{"compound": "tetragonal SbTe4", "space_group": "P4/mcc", "method": "DFT (PBE)", "formation enthalpy [eV/atom]": 0.06}
{"compound": "rhombohedral Ga5AlAs6", "space_group": "R3", "system": "+3.6% (0001) biaxial strain, out-of-plane dimension fixed", "method": "PET-MAD-S 1.6 (machine-learned potential)", "E_strain [meV/atom]": 28.19, "mean biaxial stress (tension positive) [GPa]": 5.118}
{"compound": "MoS2 (molybdenum disulfide)", "system": "ultrathin sheet, +1% equibiaxial in-plane strain", "method": "DFT (PBEsol)", "calculated band gap E_g [eV]": 1.63}
{"compound": "PbCl2", "system": "sheet, +4.5% biaxial strain in its plane", "method": "PET-OMat-S (machine-learned potential)", "lowest ω_opt(Γ) (< 0 if imaginary) [cm^-1]": 46.49}
{"compound": "orthorhombic HfWO4", "space_group": "Pmmm", "method": "DFT (PBE)", "DOS within ~0.4 eV of E_F [states/eV per atom]": 0.487}
{"compound": "hexagonal BaHfNi4Al6", "space_group": "P6/mmm", "method": "DFT (r2SCAN)", "DOS within ~0.4 eV of E_F [states/eV per atom]": 0.553}
{"compound": "trigonal ZnGeN2 (zinc germanium nitride)", "space_group": "P3m1", "system": "(0001) biaxial strain, ε = +1.5%", "method": "PBE+D3(BJ)", "average volume per atom [Å3/atom]": 12.1, "experimental value": "unstrained ZnGeN2 (Pna21): volume = 11.40 Å³/atom (diffraction)"}
{"compound": "tetragonal YLaN2", "space_group": "P4/mmm", "method": "DFT-LDA", "ρ_calc [g/cm3]": 6.670, "average nearest-neighbor distance [angstrom]": 2.515, "unit cell dimension a [angstrom]": 3.556, "lattice parameter c [angstrom]": 5.036, "average nearest-neighbor distance at the 6-coordinate La site [angstrom]": 2.516}
{"compound": "Sc4GaN5", "space_group": "I4/mmm", "method": "HSE06+D3(BJ)-ATM", "calculated band gap E_g [eV]": 1.19}
{"compound": "hexagonal BaSb2", "space_group": "P6/mmm", "method": "DFT-LDA", "DOS within ~0.2 eV of E_F [states/eV per atom]": 0.540, "Fermi velocity averaged over the Fermi surface [10⁵ m/s]": 5.469}
{"compound": "hexagonal Ta2CN", "space_group": "P-6m2", "system": "+1.2% axial strain in the [0001] direction", "method": "SCAN", "average volume per atom [Å3/atom]": 11.1}
{"compound": "GaN (gallium nitride)", "method": "DFT (PBEsol)", "average volume per atom [Å3/atom]": 11.4, "experimental value": "volume = 11.52 Å³/atom (diffraction)"}
{"compound": "trigonal Ga2SeS", "space_group": "P3m1", "method": "PBE+D3(BJ)", "calculated band gap E_g [eV]": 1.12}
{"compound": "rhombohedral MgInAlO4", "space_group": "R3m", "method": "DFT (PBEsol)", "formation enthalpy [eV/atom]": -2.45}
{"compound": "rhombohedral BiAlO3", "space_group": "R3m", "method": "PBEsol+D3(BJ)", "CBM effective mass [m_e]": 0.30}
{"compound": "AgMg2GaSe4", "space_group": "Pmn21", "system": "+3.6% biaxial strain in the (010) plane", "method": "HSE06@PBE", "calculated minimum direct energy gap [eV]": 2.166}